Simulation summary

crystal	symmetry	case	theory	theoretical VBM–CBM gap [eV]	measured
Ta3Ge2Sn	P3m1	-	DFT (r2SCAN)	0.00	-
PSiTe₂Ti₂	P-4m2	-	r2SCAN+D3(BJ)	0.00	-
Lu2PbI2	R-3m	-2.25% biaxial strain in the (0001) plane	HISS	0.29	-
Cd₂V₂O₇ (cadmium pyrovanadate)	C2/m	-	optB88-vdW	2.45	-
ZnInAsSe	R3m	-	PBEsol+D3	0.29	-
ordered InP₀.₇₅As₀.₂₅	P-43m	at the lattice parameters of In₄P₃Sb	DFT (LDA)	0.00	-
HfSnZr	P4/nmm	-	SCAN	0.00	-
AlGa₂Pd₂Y	P-3m1	-	optB88-vdW	0.00	-
GeMgO₈Sb₂	C2/m	-	DD-RSH-CAM	4.32	-
NbRu₂Ti	Cmcm	-	DFT (PBEsol)	0.00	-
chalcopyrite copper gallium telluride	I-42d	-	hybrid DFT (HSE06)	1.32	band gap = 1.23 eV (chalcopyrite)
Sc₂S₃ (scandium(III) sulfide)	R-3c	+1.6% biaxial strain parallel to (11-20), zero out-of-plane strain	DFT (PBEsol)	1.46	Sc2S3 (Fddd): optical gap = 2.53 eV (at an unstated temperature, by diffuse reflectance, on a powder)